Compound	Space group	System	Theory	Cell volume per atom [A^3/atom]	lab value
KAlSnO4	P31c	-	PBEsol	17.4	-
PdBi2	Pnnm	-	PBEsol	26.1	PdBi2 (I4/mmm): volume 24.46 Å³/atom (diffraction)
CdZnSeTe	R3m	uniaxial [1-100] strain of +1.5%	PBEsol	28.2	-
Pb4SSeTe2	C2/m	+1.5% uniaxial strain along [100]	PET-OMat-S (machine-learned potential)	32.0	-
CoFeN2	P-4m2	+2.4% biaxial strain parallel to (001)	PBE	9.7	-
zinc-blende CdSe	F-43m	+3% uniaxial strain along [001]	vdW-DF-C09	28.6	unstrained CdSe (P63mc): volume 28.05 Å³/atom (diffraction)
Fe3Co3PtNi5	Pm	-2.4% uniaxial strain along [001]	EAM (force field)	11.2	-
cubic perovskite SrNbO3	Pm-3m	-	PBEsol	13.0	SrNbO3 (Pnma): volume 13.07 Å³/atom (diffraction)
C15 ZrV2	-	-2.4% biaxial strain parallel to (001)	AM05	15.9	unstrained ZrV2 (Fd-3m): volume 17.15 Å³/atom (diffraction)
Ru2Ni2Cu	C2/m	-1.6% biaxial strain in the (100) plane	PBEsol	11.7	-
Hf2N2S	P6_3/mmc	-1.5% biaxial strain parallel to (0001)	PBEsol	13.6	-
fcc Ca	-	P = 4 GPa	PBE	35.5	Ca (Fm-3m) at ambient pressure: volume 43.63 Å³/atom (299 K, diffraction)